Calculated properties

At the PBEsol level, hexagonal close-packed rhenium shows a phonon-limited resistivity at 300 K of 12 μΩ cm. In the lab, it shows a resistivity of 19.3 μΩ cm (293 K, handbook value).
According to LDA, Li<sub>2</sub>K<sub>2</sub>TeS (Imma, orthorhombic) has an energy of formation of -1.2 eV/atom.
According to PBEsol, CdAlGaS4 (I-4) has a birefringence (extraordinary less ordinary index) of -0.023.
At the PBE0@PBE level, lead cyanamide (R-3m, rhombohedral) (on the lattice of CaCN2) shows a theoretical band gap of 1.8 eV.
According to PBE0@PBE, ZnBeSe<sub>2</sub> (R3m, rhombohedral) (+1.5% biaxial strain in the (0001) plane) has a theoretical smallest direct gap of 4.083 eV.
At the vdW-DF-cx level, fcc gold (at 12 GPa) shows a theoretical band gap of 0.0 eV. Experimentally, Au (Fm-3m) at ambient pressure has a band gap of 0 eV (a metal, no gap).
At the LDA level, half-Heusler PtHfGe (F-43m, cubic) shows a lowest optical phonon at the zone centre (negative if imaginary) of 177.1 cm⁻¹, a mean electronic relative permittivity of 16.83, a long-wavelength refractive index (mean over directions) of 4.102 and a birefringence (extraordinary less ordinary index) of 0.000.
At the PBE level, rutile-type ruthenium(IV) oxide (-3% biaxial strain in the (001) plane) shows a volume of 10 Å³/atom. In experiments on unstrained RuO2 (P42/mnm), the volume is 10.46 Å³/atom (diffraction).
At the LDA level, cubic magnesium stannide (remark: without LO-TO splitting) shows a top optical phonon of 221 cm-1. In experiments on Mg2Sn (Fm-3m), the highest zone-centre phonon is 221 cm⁻¹ (antifluorite, ceramic, 300 K, Raman spectroscopy).
According to r2SCAN, CdPb2S2Se (I4/mmm) has a density of 7.253 g/cm³, a mean distance to the nearest neighbour of 2.795 Å, a lattice constant a of 4.180 Å, a lattice constant c of 17.56 Å and a mean distance from the Cd site to its 6 nearest neighbours of 2.866 Å.
At the LDA level, NiAl3 (R-3m) shows a density of states within about 0.2 eV of the Fermi level of 0.311 states/eV per atom and a mean Fermi velocity of 6.798 10⁵ m/s.
According to PBE0@PBE, brucite MgH<sub>2</sub>O<sub>2</sub> (P-3m1, trigonal) (+3.6% shear strain between [11-20] and [1-100]) has a theoretical smallest direct gap of 7.210 eV.
According to LDA, YP (Fm-3m) has a volume of 21 Å³/atom. Measurements on it find a volume of 22.69 Å³/atom (diffraction).
According to BLYP, zinc-blende SiGe (F-43m, cubic) (+0.5% biaxial strain in the (001) plane) has a hole mass (harmonic mean over directions) of 0.083 m_e, an energy relative to the unstrained cell of 0.416 meV/atom and a mean in-plane stress, positive in tension of 0.649 GPa.
According to PET-OMAD-S (machine-learned potential), BiPdMg (F-43m, cubic) has a longitudinal speed of sound in a polycrystal of 3.554 km/s, a transverse speed of sound in a polycrystal of 1.695 km/s and an elastic Debye temperature of 202.5 K.
At the HSE06@PBE level, cubic perovskite HgCsF<sub>3</sub> shows a theoretical band gap of 2.5 eV.
According to Tersoff (force field), zinc oxide (F-43m, cubic) (remark: without LO-TO splitting) has a top optical phonon of 661 cm-1. In the lab, ZnO (P63mc) shows a highest zone-centre phonon of 551.7 cm⁻¹ (single crystal, 10 K, inelastic neutron scattering).
According to optB88-vdW, Hf<sub>2</sub>CB (R-3m, rhombohedral) has a density of states within about 0.2 eV of the Fermi level of 0.399 states/eV per atom and a mean Fermi velocity of 5.792 10⁵ m/s.
According to PET-MAD-S 1.6+D3(BJ) (machine-learned potential), half-Heusler HfPdSn (F-43m) has a mean lattice thermal conductivity at 300 K of 19.16 W/(m K) and a mean lattice thermal conductivity at 300 K with a single isotope of each element of 19.81 W/(m K).
According to r2SCAN, copper (Fm-3m, cubic) (-1.5% biaxial strain in the (001) plane) has a phonon-limited resistivity at 300 K of 2 μΩ cm. Experimentally, unstrained Cu (fcc, Fm-3m) has a resistivity of 1.72 μΩ cm (293 K).
At the PBEsol level, SnKP (P6<sub>3</sub>mc, hexagonal) (remark: doubtful) shows a mean electronic relative permittivity of 9.210 and a long-wavelength refractive index (mean over directions) of 3.035.
According to SCAN, AlB2-type tantalum diboride (P6/mmm, hexagonal) has a density of states within about 0.2 eV of the Fermi level of 0.324 states/eV per atom and a mean Fermi velocity of 9.185 10⁵ m/s.
At the PBEsol level, Zn<sub>2</sub>Ca<sub>3</sub>SrN<sub>4</sub> (Amm2, orthorhombic) shows a transverse speed of sound in a polycrystal of 3.314 km/s and an elastic Debye temperature of 431.4 K.
At the PBEsol level, Ga<sub>2</sub>AgTi (I-4m2, tetragonal) shows a phonon-limited resistivity at 300 K of 32 μΩ cm.